Calculated properties

At the rev-vdW-DF2 level, trigonal ScGe2SbSe5 (P3m1) (-1.5% biaxial strain in the (0001) plane) shows a calculated band gap of 0.41 eV.

According to LAK, monoclinic Al3P2As (Cm) has a calculated band gap of 2.24 eV.

At the LDA level, cubic ordered IrIn1.25Ga0.75 (P-43m) shows a calculated band gap of 0.00 eV.

At the LDA level, monoclinic ordered Mg0.25Zn0.75O (Cm) (Cm order) shows a calculated band gap of 1.35 eV. In the lab, Mg0.25Zn0.75O (alloy, wurtzite, P63mc) shows a band gap of 3.8 eV (film, 300 K, optical absorption).

At the HSE06@PBE level, h-BN (P63/mmc) (+0.8% uniaxial strain along [11-20]) shows a calculated band gap of 4.78 eV. Experiment gives unstrained BN (hexagonal, P63/mmc) a band gap of 6.4 eV (approximate).

According to GLLB-SC, orthorhombic barium hydride (BaH2) (Pnma) has a calculated band gap of 5.44 eV.

According to PBE0@PBE, a freestanding sheet of MoSSe has a calculated band gap of 2.87 eV.

At the rev-vdW-DF2 level, hexagonal molybdenum ditelluride (+4.5% biaxial strain in the (0001) plane) shows a calculated band gap of 0.28 eV. In the lab, unstrained MoTe2 (P63/mmc) shows a band gap of 0.94 eV (room-temperature photoluminescence).